PBEsol predicts that ruthenium cobalt silicide (RuCoSi4) (#123) (under 8 GPa) has a volume of 13.1 Å³ per atom.

rev-vdW-DF2 gives BN (P-6m2) a volume of 8.8 Å³ per atom. Measurements on BN (F-43m) find a volume of 5.91 Å³/atom (diffraction).

PBE gives RuCoSn2 (P21) (+1% biaxial strain in the (010) plane) a volume of 17.1 Å³ per atom.

LDA gives cerium yttrium cobalt silicide (CeYCo4Si4) (#12) (under biaxial strain of +1% in the (001) plane) a lattice constant a of 10.46 Å, a lattice constant b of 3.876 Å, a lattice constant c of 7.614 Å, a density of 6.687 g/cm³, a mean distance to the nearest neighbour of 2.385 Å and a shortest distance from Si to its first shell of neighbours of 2.228 Å.

MACE-MPA-0 (machine-learned potential) gives lead strontium tin oxide (PbSrSn2O6) (#225) a formation energy of -1.93 eV per atom.

PBE gives the La-Sc-Ta compound La2ScTa (#25) (in the unit cell of La2ScV) a density of states within about 0.2 eV of the Fermi level of 1.448 states/eV per atom and a mean Fermi velocity of 2.303 10⁵ m/s.

PBE+D3 gives hcp Au (#194) (remark: doubtful) a density of states within about 0.2 eV of the Fermi level of 0.309 states/eV per atom.

r2SCAN gives silver chromium iron oxide (Ag4Cr3FeO8) (#166) a largest spin moment on one atom of 4.080 μB.

PBEsol predicts that gold phosphide (Au2P3) (#12) (under uniaxial strain of +0.8% in the [010] direction) has a volume of 18.8 Å³ per atom. Measurements on unstrained Au2P3 (C2/m) find a volume of 18.77 Å³/atom (diffraction).

PBE+D3 predicts that hexagonal LiZnSb has a volume of 20.4 Å³ per atom.

PBEsol predicts that SnGeTe2 (P4/mmm) (remark: doubtful) has an elastic constant C44 of 21.74 GPa, a Poisson's ratio (Hill average) of 0.218, a longitudinal speed of sound in a polycrystal of 3.892 km/s, a transverse speed of sound in a polycrystal of 2.336 km/s and an elastic Debye temperature of 252.2 K.

PBEsol predicts that titanium vanadium nitride (TiV2N3) (#139) has a density of states within about 0.2 eV of the Fermi level of 0.707 states/eV per atom, a shear modulus (Hill average) of 168.2 GPa, a Young's modulus (Hill average) of 429.0 GPa, an elastic constant C11 of 578.9 GPa, an elastic constant C12 of 249.6 GPa and an elastic constant C13 of 154.2 GPa.

PBEsol predicts that LaPt2GeSn (Pmm2) (+3% uniaxial strain along [001]) has a density of states within about 0.2 eV of the Fermi level of 0.598 states/eV per atom.

PBEsol gives GaAl3O6 (R3) (+2% uniaxial strain along [11-20]) (remark: doubtful) a hole mass (harmonic mean over directions) of 1.701 m_e.

r2SCAN gives ordered NbAs0.5P0.5 (#7) (under uniaxial strain of -1.5% in the [100] direction) a volume of 16.6 Å³ per atom.

PBEsol predicts that GeSi2O6 (#5) (under uniaxial strain of -1% in the [001] direction) has a lattice constant a of 8.688 Å, a lattice constant b of 4.928 Å, a lattice constant c of 5.450 Å, a density of 3.199 g/cm³, a mean distance to the nearest neighbour of 1.638 Å and a shortest distance from Ge to its first shell of neighbours of 1.742 Å.